First-principles data

When ZrNb2N3 (P-62m, #189) is calculated with PET-OMAD-S (machine-learned potential), the ΔHf is -1.54 eV atom⁻¹. We ran PBEsol on Ta3NbV2N6 (P321, #150) ((0001) biaxial strain, ε = -1.6%) and found that its volume is 10.3 Å³/atom. When SiO2 (P6222) (+3% uniaxial strain along [0001], other dimensions held) is calculated with HSE06@PBE, the calculated smallest direct gap is 7.508 eV. Experiment gives unstrained SiO2 (P42/mnm) an optical gap of 8.75 eV (single crystal, 290 K, optical absorption threshold). We ran r²SCAN on Hf2SnSiO8 (I-4m2, #119) (+2.4% [110] uniaxial strain) and found that its volume is 12.0 Å³/atom. We ran PBE+D3(BJ) on GeSSe (P3m1, #156) (remark: doubtful) and found that its single-crystal elastic constant C11 is 98.46 GPa. When Ga3AlAs2P2 (Cm, #8) is calculated with PBEsol, the calculated density is 4.341 g/cm^3, the ⟨dNN⟩ is 2.382 angstrom, the a is 13.02 angstrom, the b-axis lattice constant is 3.930 angstrom, the unit cell dimension c is 6.801 angstrom and the β (conventional cell) is 100.1 deg. We ran r²SCAN+rVV10 on TiSiC2 (R3m, #160) (with the lattice vectors of ZrSiC2) and found that its calculated smallest direct gap is 1.529 eV. When Pd3Pt3GeSi2 (P-6, #174) (with the lattice vectors of Pd3Ni3GeSi2) is calculated with PBE (remark: doubtful), the DOS near EF (about ±0.2 eV) is 0.175 states/eV per atom. We ran PBE+D4 on BCT-ZnO and found that its lowest optical-branch frequency at the BZ center (negative for an imaginary mode) is 40.95 cm⁻¹. We ran r²SCAN on TaNbVC2 (R3m) and found that its ΔHf is -0.64 eV atom⁻¹. We ran PBEsol on SnHgSeTe (Pmm2, #25) (remark: without LO-TO splitting) and found that its top zone-centre optical mode is 122 cm⁻¹. When KMg7 (P-6m2, #187) is calculated with PBEsol, the calculated density is 1.673 g/cm^3, the ⟨dNN⟩ is 3.227 angstrom, the a is 6.733 angstrom, the unit cell dimension c is 5.292 angstrom and the mean distance d_avg of the 12 nearest atoms from the K site is 3.363 angstrom. When Sb2Te3 (R-3m) (-2% biaxial strain in the (0001) plane) is calculated with optB88-vdW, the lowest optical-branch frequency at the BZ center (negative for an imaginary mode) is 48.53 cm⁻¹. When Fe4Co2PtNi (Amm2) is calculated with PET-OMat-S (machine-learned potential), the lowest optical-branch frequency at the BZ center (negative for an imaginary mode) is 60.45 cm⁻¹. We ran PBE on Y2HfTiO7 (Cm) and found that its a is 6.821 angstrom, its b-axis lattice constant is 9.519 angstrom, its unit cell dimension c is 5.448 angstrom, its calculated density is 4.932 g/cm^3, its ⟨dNN⟩ is 1.956 angstrom and its β (conventional cell) is 100.7 deg. We ran HSE06@PBE on Rb3NbO8 (I-42m, #121) and found that its calculated bandgap is 5.10 eV.